compound & space group & case & experimental value & theory & remark & result \\
\hline
IrNiSi & F-43m & (110) surface, 15.4 Å film & - & v2-sregTM & - & density of electronic states g(E) within roughly 0.2 eV on either side of the Fermi level 0.530 states/eV per atom \\
Mo2Na8N4S3O & P1 & - & - & r2SCAN meta-GGA & doubtful: the cell and its end members may not have kept one structure & mixing energy relative to Na4MoN2O2 and Na4MoN2S2 in the P-1 structure 10.65 meV/atom \\
Ti5Zr2HfN4 & Pmm2 & C_N center (next to 1 Hf and 5 Ti), sublattice concentration 1/12 & - & r2SCAN meta-GGA & - & density of electronic states g(E) within roughly 0.4 eV on either side of the Fermi level 0.487 states/eV per atom \\
elpasolite AlLiK2H6 & - & Na_K center, sublattice concentration 1/8 & - & DFT (PBEsol) & - & substitutional energy 0.42 eV \\
BiSr4P2 & I-42d & Sn_Bi center, 12.5% Sn-doped & - & HSE06 hybrid DFT & - & density of electronic states g(E) within roughly 0.4 eV on either side of the Fermi level 0.558 states/eV per atom \\
TiHf3C2N2 & C2/m & N_i^× center, supercell of 48 atoms & - & SG4 & - & density of electronic states g(E) within roughly 0.4 eV on either side of the Fermi level 0.286 states/eV per atom \\
ZnScMg2(110) & P4mm & 4.4 Å thick film & - & DFT (PBEsol) & - & density of electronic states g(E) within roughly 0.2 eV on either side of the Fermi level 0.881 states/eV per atom \\
Mg2Ca6N & Fm-3m & - & - & HSEsol & - & calculated band-gap energy 0.00 eV \\
Ag2Pd3S & P4132 & - & a = 7.229 Å (single crystal, 293 K, single-crystal X-ray diffraction), density = 9.9 g/cm³ (coldwellite, calculated from X-ray cell) & r2SCAN meta-GGA & - & length of lattice vector a 7.288 Å; ρ_calc 9.732 g/cc; average nearest-neighbor distance ⟨d_NN⟩ 2.453 Å; shortest interatomic distance d_min 2.303 Å \\
CuScCa2O6 & Fm-3m & - & - & WC & - & density of electronic states g(E) within roughly 0.4 eV on either side of the Fermi level 0.441 states/eV per atom \\
TlY2CsSe4 & P-6m2 & - & - & r2SCAN meta-GGA & - & average volume per atom 30.8 Å³ per atom \\
strontium telluride(10-10) & P63/mmc & 8.0 Å thick film & - & HISS+SOC & - & valence band maximum below the vacuum level 5.72 eV \\
Cu2Te & Cmcm & - & - & rVV10 & - & density of electronic states g(E) within roughly 0.2 eV on either side of the Fermi level 0.457 states/eV per atom \\
TaIrO4 & C2/m & (100) surface, 5.9 Å film & - & MACE-MPA-0 (machine-learned potential) & - & surface energy 0.93 J m-2 \\
AgCuSc2Sr2Te6 & Amm2 & - & - & HSE06 hybrid DFT & - & mixing energy relative to SrScCuTe3 and SrScAgTe3 in the Cmcm structure 1.035 meV/atom \\
Ti2ZrN3 & P-3m1 & - & - & r2SCAN+rVV10 & - & density of electronic states g(E) within roughly 0.4 eV on either side of the Fermi level 0.378 states/eV per atom \\
Hf4BC3 & Pm-3m & V_Hf^× center (next to 2 B and 4 C), supercell of 32 atoms & - & r2SCAN meta-GGA & - & mean outward relaxation of the nearest neighbours around the defect 0.093 Å; greatest distance moved by any host atom 0.126 Å \\
Fe4Ir4Mn4Al3Ga & P-43m & - & - & r2SCAN meta-GGA & - & density of electronic states g(E) within roughly 0.4 eV on either side of the Fermi level 0.662 states/eV per atom; spin polarization near the Fermi level -51.00 %; highest phonon frequency at q = 0 for the cell used in the calculation 340.0 cm⁻¹; largest single-site spin moment (m_max) 3.629 Bohr magnetons; orbital moment m_orb of the most strongly magnetic element 0.050 Bohr magnetons; mixing energy relative to FeIrMnGa and FeIrMnAl in the F-43m structure -1.808 meV/atom \\
SnHf3S8 & P2/m & nanosheet, thickness 1 layer & - & r2SCAN+rVV10 & - & conduction-band effective mass 0.34 mₑ \\
MoScC2 & - & (11-20) thin film, ~8 Å thick, indexed on the ordered crystal's axes, outermost Sc replaced by Hf & - & TM & - & density of electronic states g(E) within roughly 0.2 eV on either side of the Fermi level 0.541 states/eV per atom; spin polarization near the Fermi level 1.77 %; largest single-site spin moment (m_max) 0.401 Bohr magnetons \\
MAX-phase GaTi2C & - & Cu_Ti center, sublattice concentration 1/16 & - & r2SCAN meta-GGA & - & density of electronic states g(E) within roughly 0.4 eV on either side of the Fermi level 0.488 states/eV per atom \\
Sn4Ir3(10-11) & R-3m & 10.7 Å thick film & - & r2SCAN meta-GGA & - & average nearest-neighbor distance ⟨d_NN⟩ 2.666 Å; distance between the top and bottom atomic planes of the slab 8.982 Å; shortest interatomic distance d_min 2.632 Å \\
GaAu2MgBa(100) & I-4m2 & 4.4 Å thick film & - & HSE06 hybrid DFT & doubtful: it includes the strain energy of another functional's geometry & surface energy 0.72 J m-2 \\
TiTa2Sr3O9 & P-3m1 & V_Ta^× center, supercell of 30 atoms & - & HSE06 hybrid DFT & - & density of electronic states g(E) within roughly 0.4 eV on either side of the Fermi level 0.253 states/eV per atom \\
Sn2SSe3 & R-3m & nanosheet, thickness 1 layer & - & HSEsol & - & calculated direct band gap 1.520 eV \\
Al5Ni4Ru(101) & P4/m & 10.7 Å thick film & - & HSE06 hybrid DFT & - & calculated band-gap energy 0.00 eV \\
MoV2B4(100) & Immm & 4.5 Å thick film & - & r2SCAN meta-GGA & - & density of electronic states g(E) within roughly 0.2 eV on either side of the Fermi level 0.302 states/eV per atom \\
Ag2Cs3Cl3Br2(100) & I4/mmm & 7.7 Å thick film & - & HISS & - & calculated direct band gap 4.611 eV \\
Mg4ZnIn5 & P4/mmm & - & - & HSE06 hybrid DFT & - & density of electronic states g(E) within roughly 0.2 eV on either side of the Fermi level 0.318 states/eV per atom \\
Al4PtGe(101) & P4/mmm & 13.8 Å thick film & - & r2SCAN+SOC & doubtful: it includes the strain energy of another functional's geometry & surface energy 0.97 J m-2 \\
AuCa2O2Br & R-3m & H_i^× center, supercell of 24 atoms & - & SCAN & doubtful & net spin magnetization integrated over the cell 0.333 Bohr magnetons; largest single-site spin moment (m_max) 0.071 Bohr magnetons \\
MAX-phase GaMo2C & - & Ru_Mo center, sublattice concentration 1/16 & - & DFT (PBEsol) & - & density of electronic states g(E) within roughly 0.4 eV on either side of the Fermi level 0.595 states/eV per atom \\